Computed values

Mo4S3Se2Te3 (Pm), +3% biaxial strain in the (001) plane by HSE06@PBE (remark: doubtful: the step to a band edge, which was taken from another method's bands, may not hold here) => theoretical VBM–CBM gap 0.8 eV
Li4AsH (I41/a), -0.75% uniaxial strain along [001] by r2SCAN+D3(BJ)-ATM => lowest zone-centre optic mode frequency (negative when imaginary) 84.26 cm⁻¹, orientationally averaged electronic relative permittivity ε_r,∞ 6.147, isotropically averaged refractive index n(λ → ∞) 2.479
ZrMoN2 (P-6m2) by DFT (PBE) (remark: doubtful) => c lattice constant 5.650 Å
Pb4CI4 (I4/mmm) by DFT (LDA) => mean atomic volume 30 Å3/atom
HfGeSi2O8 (I-4m2), biaxially strained by -2% in the (001) plane by MACE-MPA-0 (machine-learned potential) => mean atomic volume 10 Å3/atom
ZnPdSr2Si6 (Cm), at 5 GPa by DFT (PBE) => longest center-to-vertex distance in the Si coordination polyhedron 2.508 Å, ΔV/V_0 -5.583 %
WMo3Te8 (Imm2), -1.5% biaxial strain in the (010) plane by rev-vdW-DF2 => longest center-to-vertex distance in the Te coordination polyhedron 2.728 Å, strain along the (010) plane normal 0.769 %
Li4Fe3NiO8 (R-3m) by DFT (PBEsol) (remark: doubtful) => D(E) averaged from about 0.4 eV below to about 0.4 eV above E_F 0.646 states/eV per atom, spin polarisation of the electronic states near the Fermi level -62.11 %
3C-SiC (F-43m), +1.2% uniaxial strain along [110] by non-SCC DFTB (tight binding) => mean atomic volume 11 Å3/atom; vs experimental value: unstrained SiC (F-43m): volume 10.35 Å³/atom (diffraction)
SiSeI2 (C2/m) by rev-vdW-DF2 => ΔH_f -0.1 eV per atom
Fe2LiNaF6 (Amm2), non-spin-polarized by DFT (PBEsol) => theoretical VBM–CBM gap 0.6 eV
GeSi9 (Imm2) by PET-OMat-S (machine-learned potential) => mean atomic volume 21 Å3/atom
Na2GeS3 (Cmc2_1) by DFT (PBEsol) => harmonic mean of the directional hole effective masses 1.299 m₀
Mg3SeTe2 (Imm2), +2.25% biaxial strain in the (010) plane, other dimensions held by HSE06@PBE => theoretical direct band gap 2.844 eV
ZnCdNI (R3m) by DFT (PBEsol) (remark: doubtful: it includes the strain energy of another functional's geometry) => ΔH_f 0.1 eV per atom
AlSc2Y2N5 (R3m) by r2SCAN+rVV10 => theoretical direct band gap 1.383 eV